formula & symmetry & case & theory & remark & result & observed \\
\hline
FeSi2 & P4/mmm & Be substituting for Fe, 1 in 8 & DFT (PBEsol) & - & substitutional energy 2.23 eV & - \\
Cd5SSe2Te2(0 1 0) surface & Cm & 4.4 Å film & mBEEF & - & IP 6.00 eV & - \\
AlGaSSe2(0 1 0) surface & Cc & 11.5 Å film & HSE12s+SOC & - & IP 6.62 eV & - \\
RbSbO2 & C2/c & - & HSE06 hybrid DFT & - & atomic volume 21.8 A^3/atom & - \\
MgSr8Ba2(0 0 1) surface & C2/m & 8.7 Å film & HSE12s & - & computed VBM–CBM gap 0.00 eV & - \\
AlAg7 & P-1 & neutral boron interstitial defect, 24-atom cell & rMS-RPBEl & - & mean density of states in a window of roughly ±0.4 eV centred on E_F 0.257 states/eV per atom & - \\
Sn5Si2Ge7 & R3m & neutral hydrogen interstitial defect, 42-atom cell & r2SCAN meta-GGA & - & mean density of states in a window of roughly ±0.4 eV centred on E_F 0.127 states/eV per atom & - \\
Nb3TaAsP3 & Cm & antimony incorporated on the phosphorus sublattice (site 5 of 6), 1 in 12 & DFT (PBEsol) & doubtful: it relaxed to a cell whose proportions differ from the given one's by over 8% & substitutional energy 2.56 eV & - \\
Mo2WPt6Ni3 & Cmmm & - & MACE-MPA-0 (machine-learned potential) & - & atomic volume 14.5 A^3/atom & - \\
Zr2PdAl2 & P4/mbm & (100) surface, 12.9 Å film & SevenNet-l3i5 (machine-learned potential) & - & surface energy γ 1.41 J m-2 & - \\
InAu6Sb & Pmm2 & - & PET-OMat-S (machine-learned potential) & - & atomic volume 19.4 A^3/atom & - \\
AlGa4As3Sb2 & Cm & neutral aluminum interstitial, 30-atom cell, from the pure elements & r2SCAN+rVV10 & doubtful: it includes the strain energy of another functional's geometry & defect formation enthalpy ΔH_f 2.91 eV & - \\
MgFeF4 & C2/c & - & r2SCAN meta-GGA & - & magnetic moment per atom 0.67 μ_B/atom & - \\
ZnZr4O2 & P2_1/m & neutral antisite zirconium on the zinc sublattice, 28-atom cell, from the pure elements & r2SCAN meta-GGA & - & defect formation enthalpy ΔH_f 2.34 eV & - \\
Ir3V & P6_3/mmc & - & PET-OMat-S (machine-learned potential) & - & atomic volume 14.1 A^3/atom & Ir3V (Pm-3m): volume = 13.85 Å³/atom (diffraction) \\
VZn2O4(1 0 0) surface & C2/m & 5.1 Å film & HSE06 hybrid DFT & - & largest on-site spin moment 0.881 Bohr magnetons & - \\